Calculated properties

Calculations on SnBrCl (P63mc) with HSE06 yield a theoretical band gap of 3.6 eV.
With r2SCAN+rVV10, we obtain for Sc2BCl (#166) a volume of 17 Å³/atom.
With r2SCAN+U+rVV10, we obtain for FeKO2 (#19) a volume of 15 Å³/atom. In the lab, FeKO2 (Pbca) shows a volume of 15.55 Å³/atom (diffraction).
With rev-vdW-DF2, we obtain for ThLuTeBr5 (#6) a formation energy of -1.6 eV/atom.